GeB<sub>5</sub>As<sub>4</sub> in I-4, No. 82, spin-orbit: if heavy by phonons alone in r2SCAN, at 300 K → phonon-limited electrical resistivity at 300 K 15.53 μΩ cm, r2SCAN electron mean free path at 300 K, including any spin-orbit correction 14.2 nm
Nb<sub>2</sub>BC in Cmcm, No. 63, spin-orbit: if heavy by phonons alone in r2SCAN, at 300 K → phonon-limited electrical resistivity at 300 K 28.71 μΩ cm, r2SCAN electron mean free path at 300 K, including any spin-orbit correction 5.4 nm
GdFeCo in Imma, No. 74 by phonons alone in PBEsol, with the spins held in order, at 300 K → phonon-limited electrical resistivity at 300 K 35.63 μΩ cm, electronic mean free path ℓ (300 K, phonon scattering only) 5.7 nm
Ca<sub>2</sub>Mg<sub>2</sub>Zn<sub>15</sub> in R-3m, No. 166, spin-orbit: if heavy by phonons alone in r2SCAN, at 300 K → phonon-limited electrical resistivity at 300 K 17.09 μΩ cm, r2SCAN electron mean free path at 300 K, including any spin-orbit correction 8.7 nm
Co<sub>6</sub>Ni<sub>9</sub>Ga in R-3m, No. 166 by phonons alone in PBEsol, with the spins held in order, at 300 K → phonon-limited electrical resistivity at 300 K 3.58 μΩ cm, electronic mean free path ℓ (300 K, phonon scattering only) 43.7 nm
Ni<sub>6</sub>Zn in R-3, No. 148 by phonons alone in PBEsol, with the spins held in order, at 300 K → phonon-limited electrical resistivity at 300 K 3.89 μΩ cm, electronic mean free path ℓ (300 K, phonon scattering only) 43.6 nm
Sc2Zr6TiC9 in P-31m, spin-orbit: if heavy by phonons alone in r2SCAN, at 300 K → phonon-limited electrical resistivity at 300 K 12.10 μΩ cm, r2SCAN electron mean free path at 300 K, including any spin-orbit correction 13.1 nm
ScZrFe<sub>4</sub> in F-43m, No. 216 by phonons alone in PBEsol, with the spins held in order, at 300 K → phonon-limited electrical resistivity at 300 K 20.21 μΩ cm, electronic mean free path ℓ (300 K, phonon scattering only) 5.9 nm
Sc<sub>8</sub>C<sub>3</sub>S<sub>5</sub> in R-3m, No. 166, spin-orbit: if heavy by phonons alone in r2SCAN, at 300 K → phonon-limited electrical resistivity at 300 K 22.57 μΩ cm, r2SCAN electron mean free path at 300 K, including any spin-orbit correction 10.6 nm
Rh2PdSi in Pnma, spin-orbit: if heavy by phonons alone in r2SCAN, at 300 K → phonon-limited electrical resistivity at 300 K 28.61 μΩ cm, electron λ<sub>mfp</sub>(300 K) 6.1 nm
ZrBeB in P-6m2, No. 187, spin-orbit: if heavy by phonons alone in r2SCAN, at 300 K → phonon-limited electrical resistivity at 300 K 13.34 μΩ cm, r2SCAN electron mean free path at 300 K, including any spin-orbit correction 7.9 nm
HfBeB in P-6m2, No. 187, spin-orbit: if heavy by the Boltzmann equation for a metal (on r2SCAN's electron-phonon coupling, with PBEsol's spin-orbit correction) → phonon-limited electrical resistivity at 300 K 10.89 μΩ cm, lowest principal value of ρ<sub>e</sub>-ph at 300 K from r2SCAN with any correction for spin-orbit interaction 10.44 μΩ cm, maximum-to-minimum directional resistivity ratio from r2SCAN with any spin-orbit coupling correction 1.14, r2SCAN electron mean free path at 300 K, including any spin-orbit correction 9.3 nm, Drude relaxation time at 300 K (r2SCAN, with any spin-orbit correction) 12.4 fs, line resistivity at 8 nm linewidth and 300 K (square cross-section, r2SCAN with any spin-orbit coupling correction) 20.5 μΩ cm
YCu<sub>2</sub>Ge<sub>2</sub> in I4/mmm, No. 139, spin-orbit: if heavy by phonons alone in r2SCAN, at 300 K → phonon-limited electrical resistivity at 300 K 14.07 μΩ cm, r2SCAN electron mean free path at 300 K, including any spin-orbit correction 13.9 nm
Hf4SiB7 in P-6m2, spin-orbit: if heavy by the Boltzmann equation for a metal (on r2SCAN's electron-phonon coupling, with PBEsol's spin-orbit correction) → phonon-limited electrical resistivity at 300 K 7.84 μΩ cm, lowest principal value of ρ<sub>e</sub>-ph at 300 K from r2SCAN with any correction for spin-orbit interaction 7.64 μΩ cm, maximum-to-minimum directional resistivity ratio from r2SCAN with any spin-orbit coupling correction 1.08, r2SCAN electron mean free path at 300 K, including any spin-orbit correction 16.8 nm, Drude relaxation time at 300 K (r2SCAN, with any spin-orbit correction) 17.1 fs, line resistivity at 8 nm linewidth and 300 K (square cross-section, r2SCAN with any spin-orbit coupling correction) 22.7 μΩ cm
Ta<sub>2</sub>BC in Cmcm, No. 63, spin-orbit: if heavy by the Boltzmann equation for a metal (on r2SCAN's electron-phonon coupling, with PBEsol's spin-orbit correction) → phonon-limited electrical resistivity at 300 K 35.44 μΩ cm, lowest principal value of ρ<sub>e</sub>-ph at 300 K from r2SCAN with any correction for spin-orbit interaction 30.23 μΩ cm, maximum-to-minimum directional resistivity ratio from r2SCAN with any spin-orbit coupling correction 1.40, r2SCAN electron mean free path at 300 K, including any spin-orbit correction 4.6 nm, Drude relaxation time at 300 K (r2SCAN, with any spin-orbit correction) 5.8 fs, line resistivity at 8 nm linewidth and 300 K (square cross-section, r2SCAN with any spin-orbit coupling correction) 41.4 μΩ cm
ScHfN<sub>2</sub> in P4/mmm, No. 123, spin-orbit: if heavy by the Boltzmann equation for a metal (on r2SCAN's electron-phonon coupling, with PBEsol's spin-orbit correction) → phonon-limited electrical resistivity at 300 K 10.21 μΩ cm, lowest principal value of ρ<sub>e</sub>-ph at 300 K from r2SCAN with any correction for spin-orbit interaction 9.68 μΩ cm, maximum-to-minimum directional resistivity ratio from r2SCAN with any spin-orbit coupling correction 1.09, r2SCAN electron mean free path at 300 K, including any spin-orbit correction 11.0 nm, Drude relaxation time at 300 K (r2SCAN, with any spin-orbit correction) 10.3 fs, line resistivity at 8 nm linewidth and 300 K (square cross-section, r2SCAN with any spin-orbit coupling correction) 19.1 μΩ cm
LiAg<sub>2</sub>O<sub>3</sub> in Pmmn, No. 59, spin-orbit: if heavy by phonons alone in r2SCAN, at 300 K → phonon-limited electrical resistivity at 300 K 32.41 μΩ cm, r2SCAN electron mean free path at 300 K, including any spin-orbit correction 4.8 nm
FeCo<sub>3</sub> in Fm-3m, No. 225 by phonons alone in PBEsol, with the spins held in order, at 300 K → phonon-limited electrical resistivity at 300 K 3.66 μΩ cm, electronic mean free path ℓ (300 K, phonon scattering only) 39.1 nm
HfFe<sub>6</sub>Sn<sub>6</sub> in P6/mmm, No. 191 by phonons alone in PBEsol, with the spins held in order, at 300 K → phonon-limited electrical resistivity at 300 K 110.10 μΩ cm, electronic mean free path ℓ (300 K, phonon scattering only) 4.3 nm
NbBeSi in P63/mmc, spin-orbit: if heavy by phonons alone in r2SCAN, at 300 K → phonon-limited electrical resistivity at 300 K 16.40 μΩ cm, r2SCAN electron mean free path at 300 K, including any spin-orbit correction 8.0 nm
Fe3Pt in Immm by phonons alone in PBEsol, with the spins held in order, at 300 K → phonon-limited electrical resistivity at 300 K 4.17 μΩ cm, electronic mean free path ℓ (300 K, phonon scattering only) 41.1 nm
L12 Cu<sub>3</sub>Zn, spin-orbit: if heavy by phonons alone in r2SCAN, at 300 K → phonon-limited electrical resistivity at 300 K 3.02 μΩ cm, r2SCAN electron mean free path at 300 K, including any spin-orbit correction 24.3 nm
Y<sub>5</sub>Ir<sub>2</sub>Si in I4/mcm, No. 140, spin-orbit: if heavy by the Boltzmann equation for a metal (on r2SCAN's electron-phonon coupling, with PBEsol's spin-orbit correction) → phonon-limited electrical resistivity at 300 K 265.81 μΩ cm, lowest principal value of ρ<sub>e</sub>-ph at 300 K from r2SCAN with any correction for spin-orbit interaction 242.06 μΩ cm, maximum-to-minimum directional resistivity ratio from r2SCAN with any spin-orbit coupling correction 1.15, electron λ<sub>mfp</sub>(300 K) 1.3 nm, Drude relaxation time at 300 K (r2SCAN, with any spin-orbit correction) 5.8 fs, line resistivity at 8 nm linewidth and 300 K (square cross-section, r2SCAN with any spin-orbit coupling correction) 262.6 μΩ cm
Lu<sub>3</sub>GaN in Pm-3m, No. 221, spin-orbit: if heavy by the Boltzmann equation for a metal (on r2SCAN's electron-phonon coupling, with PBEsol's spin-orbit correction) → phonon-limited electrical resistivity at 300 K 25.59 μΩ cm, lowest principal value of ρ<sub>e</sub>-ph at 300 K from r2SCAN with any correction for spin-orbit interaction 25.59 μΩ cm, maximum-to-minimum directional resistivity ratio from r2SCAN with any spin-orbit coupling correction 1.00, r2SCAN electron mean free path at 300 K, including any spin-orbit correction 8.4 nm, Drude relaxation time at 300 K (r2SCAN, with any spin-orbit correction) 15.8 fs, line resistivity at 8 nm linewidth and 300 K (square cross-section, r2SCAN with any spin-orbit coupling correction) 55.0 μΩ cm
Ni3In2S2 in R-3m, spin-orbit: if heavy by phonons alone in r2SCAN, at 300 K → phonon-limited electrical resistivity at 300 K 24.88 μΩ cm, r2SCAN electron mean free path at 300 K, including any spin-orbit correction 8.7 nm
NbRu<sub>4</sub>Ga<sub>3</sub> in Im-3m, No. 229, spin-orbit: if heavy by phonons alone in r2SCAN, at 300 K → phonon-limited electrical resistivity at 300 K 10.63 μΩ cm, r2SCAN electron mean free path at 300 K, including any spin-orbit correction 13.1 nm
Mn<sub>2</sub>Fe<sub>3</sub>Ga<sub>3</sub> in Cmmm, No. 65 by phonons alone in PBEsol, with the spins held in order, at 300 K → phonon-limited electrical resistivity at 300 K 39.03 μΩ cm, electronic mean free path ℓ (300 K, phonon scattering only) 10.0 nm
ScZrAl<sub>6</sub> in Fm-3m, No. 225, spin-orbit: if heavy by phonons alone in r2SCAN, at 300 K → phonon-limited electrical resistivity at 300 K 10.87 μΩ cm, r2SCAN electron mean free path at 300 K, including any spin-orbit correction 15.1 nm
FePd3 in P63/mmc by phonons alone in PBEsol, with the spins held in order, at 300 K → phonon-limited electrical resistivity at 300 K 4.58 μΩ cm, electronic mean free path ℓ (300 K, phonon scattering only) 50.2 nm
Li<sub>3</sub>Pt<sub>4</sub>Ge in Im-3m, No. 229, spin-orbit: if heavy by the Boltzmann equation for a metal (on r2SCAN's electron-phonon coupling, with PBEsol's spin-orbit correction) → phonon-limited electrical resistivity at 300 K 6.56 μΩ cm, lowest principal value of ρ<sub>e</sub>-ph at 300 K from r2SCAN with any correction for spin-orbit interaction 6.56 μΩ cm, maximum-to-minimum directional resistivity ratio from r2SCAN with any spin-orbit coupling correction 1.00, r2SCAN electron mean free path at 300 K, including any spin-orbit correction 34.0 nm, Drude relaxation time at 300 K (r2SCAN, with any spin-orbit correction) 30.3 fs, line resistivity at 8 nm linewidth and 300 K (square cross-section, r2SCAN with any spin-orbit coupling correction) 37.2 μΩ cm
TiWC<sub>2</sub> in P6<sub>3</sub>/mmc, No. 194, spin-orbit: if heavy by the Boltzmann equation for a metal (on r2SCAN's electron-phonon coupling, with PBEsol's spin-orbit correction) → phonon-limited electrical resistivity at 300 K 29.70 μΩ cm, lowest principal value of ρ<sub>e</sub>-ph at 300 K from r2SCAN with any correction for spin-orbit interaction 25.06 μΩ cm, maximum-to-minimum directional resistivity ratio from r2SCAN with any spin-orbit coupling correction 1.88, r2SCAN electron mean free path at 300 K, including any spin-orbit correction 20.0 nm, Drude relaxation time at 300 K (r2SCAN, with any spin-orbit correction) 43.3 fs, line resistivity at 8 nm linewidth and 300 K (square cross-section, r2SCAN with any spin-orbit coupling correction) 66.3 μΩ cm
ReB2-type RuB<sub>2</sub>, spin-orbit: if heavy by phonons alone in r2SCAN, at 300 K → phonon-limited electrical resistivity at 300 K 35.88 μΩ cm, r2SCAN electron mean free path at 300 K, including any spin-orbit correction 6.0 nm; vs experiment: RuB2 (orthorhombic layered, puckered boron honeycomb, Pmmn): resistivity 22.5 μΩ cm (315 K, electrical transport)